Calculated properties

| crystal | symmetry | case | measured | functional | cell volume per atom [Å³ per atom] |
|---|---|---|---|---|---|
| Ta3Nb2 | R-3m, rhombohedral | - | - | PBEsol | 17.6 |
| 2H-BaNiO3 | - | -3% axial strain in the [0001] direction | unstrained BaNiO3 (P63/mmc): volume 13.20 Å³/atom (diffraction) | r2SCAN+rVV10 | 12.7 |